Computed values

Cu3AsS4 (space group I-42m), Au-for-As substitution, site fraction 1/4 by optB88-vdW => D(E) averaged from about 0.4 eV below to about 0.4 eV above EF 0.420 states/eV per atom
VCrFe2 (space group F-43m), (110) surface, 4.0 Å slab by r2SCAN+SOC (remark: doubtful) => E_vac − EF 4.66 eV
purple plague (AuAl2) (space group Fm-3m), Sn substituting for Au, 1 in 16 by GGA-PBEsol (remark: doubtful) => D(E) averaged from about 0.4 eV below to about 0.4 eV above EF 0.289 states/eV per atom
IrAsTe (space group P21/c), (010) surface, 12.3 Å slab by GGA-PBEsol => EA 4.77 eV
Sr3CaAg8 (space group C2) by PET-OMAD-S (machine-learned potential) => V/N 23.9 Å³/atom
ThCr2Si2-type GdIr2Si2 by GGA-PBEsol (remark: not the ground state) => cell parameter a 4.047 angstrom, unit-cell edge length c 9.951 angstrom, D_calc 12.18 g/cm^3, mean nearest-neighbour (NN) spacing 2.535 angstrom, minimum interatomic distance 2.391 angstrom; vs experiment: a = 4.06, c = 9.93 Å (X-ray diffraction)
FeTa2O6 (space group C2/m) by MACE-MPA-0 (machine-learned potential) (remark: without LO-TO splitting) => highest optical phonon frequency at Γ 843 cm^-1
AgNCO (space group R-3), Cr-for-Ag substitution, site fraction 1/6 by TASK => cell spin magnetic moment 5.001 Bohr magnetons, maximum local spin moment 4.271 Bohr magnetons
FeIn2Se4 (space group I-42m), Ag substituting for Fe, 1 in 5 by HSE06 => cell spin magnetic moment 15.03 Bohr magnetons, maximum local spin moment 3.530 Bohr magnetons
KHS (space group R3m), (11-20) surface, 12.3 Å slab by mBEEF => valence band maximum below the vacuum level 5.23 eV
TiF, Br-for-F substitution in a sheet, site fraction 1/18 by r2SCAN+SOC => E_vac − EF 4.05 eV
SrIrCuZn (space group R3m), neutral antisite Ir on the Zn sublattice, 32-site supercell by HSE12s => D(E) averaged from about 0.4 eV below to about 0.4 eV above EF 0.362 states/eV per atom
Sr2PdCu4Sb3 (space group C222) by r2SCAN+SOC => D(E) averaged from about 0.4 eV below to about 0.4 eV above EF 0.273 states/eV per atom
La5P4Sb (space group C2/m) by r²SCAN (remark: doubtful: it includes the strain energy of another functional's geometry) => formation enthalpy -1.73 eV/atom
YCu4 (space group I4/mmm), (001) surface, 6.7 Å slab by HSE06 => D(E) averaged from about 0.2 eV below to about 0.2 eV above EF 0.322 states/eV per atom
Zr2WTiTe8 (space group P-1), Sc-for-Zr substitution, site fraction 1/6 by r2SCAN+rVV10 => cell parameter a 6.616 angstrom, lattice parameter b 7.624 angstrom, unit-cell edge length c 7.736 angstrom, average bond length at the dopant site (6 nearest neighbors) 2.863 angstrom, relative change in mean atomic volume 0.261 %
AgInBi (space group F-43m) by PBEsol+D3(BJ) (remark: doubtful: it includes the strain energy of another functional's geometry) => formation enthalpy 0.10 eV/atom
Zr2V3Pt (space group P63/mmc), neutral antisite vanadium on the Zr sublattice, 36-atom supercell, elemental reference states by r²SCAN => defect formation enthalpy ΔHf 1.15 eV
RuBiAs (space group P21/c) by PET-MAD-S 1.6 (machine-learned potential) => V/N 21.0 Å³/atom
In4Al3P4As3 (space group P1), neutral P-on-In antisite (site 4 of 4), 28-atom cell, from the pure elements by LDA (remark: doubtful: it includes the strain energy of another functional's geometry) => defect formation enthalpy ΔHf 2.22 eV
CsRbSb2S4 (space group C2), (100) surface, 15.8 Å slab by GGA-PBEsol => valence band maximum below the vacuum level 4.20 eV
SrGa2O4 (space group I-42d), neutral O vacancy, 28-atom supercell, elemental reference states by r2SCAN+D3(BJ) => defect formation enthalpy ΔHf 4.80 eV
CsLiCdTe2 (space group I-4m2), (100) surface, 9.2 Å film by HSE06 => calculated Eg 2.63 eV
V2W (space group I4/mmm), neutral interstitial O atom, 27-site supercell by HSE06 => D(E) averaged from about 0.4 eV below to about 0.4 eV above EF 0.730 states/eV per atom
LaYIn6 (space group P-6m2), neutral In vacancy (site 1 of 2), 24-site supercell by r²SCAN => D(E) averaged from about 0.4 eV below to about 0.4 eV above EF 0.441 states/eV per atom
alpha-B, (10-11) surface, 4.0 Å slab by WC => EA 5.16 eV
Pd2GeSi (space group P4mm), (110) surface, 19.3 Å slab by HSE06 => calculated Eg 0.00 eV
MgZrRh (space group P4/nmm), (100) surface, 9.7 Å slab by r²SCAN => D(E) averaged from about 0.2 eV below to about 0.2 eV above EF 0.585 states/eV per atom
Cs2NaYCl6 (space group Fm-3m), neutral H interstitial, 30-atom cell by r²SCAN => cell spin magnetic moment 1 Bohr magnetons, maximum local spin moment 0.371 Bohr magnetons
CaNbO3 (space group R3c), (11-20) surface, 5.6 Å slab by r²SCAN => E_vac − EF 2.64 eV
K2CuNbS4 (space group Fddd), Zn-for-Cu substitution, site fraction 1/4 by r2SCAN+rVV10 => ΔE_sub 0.86 eV
CoNiSi2 (space group P21) by GGA-PBEsol => calculated Eg 0.00 eV